- rock-salt ZrN (space group Fm-3m): PBEsol volume 11.8 Å³ per atom [measured: volume 11.99 Å³/atom (diffraction)]
- B2 OsSi: LDA volume 12.6 Å³ per atom [measured: OsSi (P213): volume 13.22 Å³/atom (diffraction)]
- Al4SiO8 (space group C2/m), at 1.5 GPa: PBEsol volume 9.5 Å³ per atom
- MnNiB2P2 (space group Pm, monoclinic), biaxially strained by -1.2% in the (010) plane: MACE-MPA-0 (machine-learned potential) volume 10.4 Å³ per atom
- AlTaO4 (space group C2/m, monoclinic): PBEsol volume 11.8 Å³ per atom [measured: volume 11.73 Å³/atom (diffraction)]
- NiAuMg2 (space group P4/mmm, tetragonal), biaxially strained by +1% in the (110) plane: revPBE volume 16.7 Å³ per atom
- RuIrO4 (space group Cmmm, orthorhombic), biaxially strained by -0.8% in the (010) plane: LDA volume 10.1 Å³ per atom
- kesterite-type Cu2ZnSnS4: PBEsol volume 19.4 Å³ per atom [measured: volume 20.02 Å³/atom (293 K, diffraction)]
- AgCuO (space group Cmcm, orthorhombic), biaxially strained by -3% in the (100) plane: PBEsol volume 12.9 Å³ per atom
- Ba2CaWS6 (space group I4/m, tetragonal), biaxially strained by +2% in the (100) plane: vdW-DF2 volume 27.6 Å³ per atom
- WMoCuAl5 (space group P4/mmm), +3% biaxial strain in the (110) plane: EAM (force field) volume 16.9 Å³ per atom
- Ba2HfNbO6 (space group P4/mmm, tetragonal): SevenNet-0 (machine-learned potential) volume 14.6 Å³ per atom
- Li6SiWS8 (space group P-42m, tetragonal): r2SCAN volume 26.6 Å³ per atom
- Si5C3Ge2 (space group R3m): GFN1-xTB (tight binding) (remark: doubtful: it relaxed to a cell whose proportions differ from the given one's by over 8%) volume 15.3 Å³ per atom
- IrPtGe2 (space group Pmn2_1, orthorhombic), biaxially strained by +1.6% in the (001) plane: PET-OMat-S (machine-learned potential) volume 16.6 Å³ per atom
- body-centered cubic Sn: PET-MAD-S 1.6 (machine-learned potential) volume 26.6 Å³ per atom [measured: Sn (I41/amd): volume 27.06 Å³/atom (298 K, diffraction)]
- HfZrO4 (space group P-4m2, tetragonal): SevenNet-0 (machine-learned potential) volume 11.5 Å³ per atom
- NbW2MoSe8 (space group Pmm2, orthorhombic), [001] axis strained uniaxially by -1.5%: GFN1-xTB (tight binding) volume 18.5 Å³ per atom
- rock-salt VC (space group Fm-3m, cubic): PBEsol volume 8.8 Å³ per atom [measured: volume 9.14 Å³/atom (diffraction)]
- Hf4TiN5 (space group I4/mmm, tetragonal), biaxially strained by -0.5% in the (001) plane: LDA volume 10.7 Å³ per atom
- In4Al2P3Sb3 (space group Cm): LDA volume 27.5 Å³ per atom
- MoGa (space group Cmcm, orthorhombic): r2SCAN volume 15.0 Å³ per atom
- Na2HgO2 (space group I4/mmm, tetragonal): PBE volume 16.2 Å³ per atom [measured: volume 15.49 Å³/atom (diffraction)]
- CoNi4Si10 (space group I4/mmm, tetragonal), biaxially strained by -1% in the (001) plane: PBE volume 13.2 Å³ per atom
- K3ScCl6 (space group Fm-3m): MACE-MPA-0 (machine-learned potential) volume 32.5 Å³ per atom
- RuBi2 (space group Pnnm, orthorhombic): r2SCAN volume 24.1 Å³ per atom
- HfZr2N3 (space group I4/mmm, tetragonal), biaxially strained by +2% in the (100) plane: optB86b-vdW volume 12.2 Å³ per atom
- BaTiO3 (space group Amm2), -2.4% biaxial strain in the (001) plane: PBEsol volume 12.4 Å³ per atom [measured: unstrained BaTiO3 (Amm2): volume 12.85 Å³/atom (diffraction)]
- CSi3 (space group Imm2): PET-OMat-S (machine-learned potential) volume 15.1 Å³ per atom
- Y2CdS4 thiospinel, biaxially strained by +3% in the (001) plane: LDA volume 24.4 Å³ per atom
- PdTe2 (space group P-3m1, trigonal), [1-100] axis strained uniaxially by -1%: r2SCAN volume 25.0 Å³ per atom [measured: unstrained PdTe2 (P-3m1): volume 23.90 Å³/atom (113 K, diffraction)]
- SnSi4 (space group R3m), +2.4% biaxial strain in the (0001) plane: r2SCAN+SOC volume 23.7 Å³ per atom